Simulation summary

Experimentally, SbSiTe3 (R-3) has a band gap of 0.6 eV (powder, optical absorption edge). QSGW predicts that SbSiTe3 [R-3, rhombohedral] has a minimum direct band gap (QSGW) of 0.84 eV. r²SCAN predicts that a (11-20)-oriented Mn3TaHf2 surface [P-3m1, trigonal] has an E_vac − EF of 4.46 eV. Experimentally, Ba2SnO4 (I4/mmm) has a volume of 16.17 Å³/atom (diffraction). r²SCAN gives K2NiF4-type dibarium stannate a V/N of 16.5 Å³/atom. Boltzmann equation in r²SCAN+U gives VMgO3 [Cmcm, orthorhombic] a relative contribution of phonon coherences to the lattice thermal conductivity at 600 K (BTE, r2SCAN+U) of 9.48 % and a mean fractional linewidth ⟨Γ/ω⟩ at T = 600 K from the r2SCAN+U phonon Boltzmann equation of 3.98 %.